Calculated properties

CGe2Si in No. 25, at 2.5 GPa by GFN1-xTB (tight binding) => theoretical band-gap energy 0.00 eV
wurtzite InSb by B3LYP (remark: doubtful: the run may have ended in a false, metastable or unconverged electronic or spin state) => theoretical band-gap energy 0.47 eV; vs experiment: InSb (F-43m): band gap 0.16 eV
rock-salt BrCs by HSE06@PBE => theoretical band-gap energy 5.56 eV; vs experiment: BrCs (Pm-3m): band gap 7.3 eV
HfWB in P3m1, on the lattice of HfWC by WC => theoretical band-gap energy 0.00 eV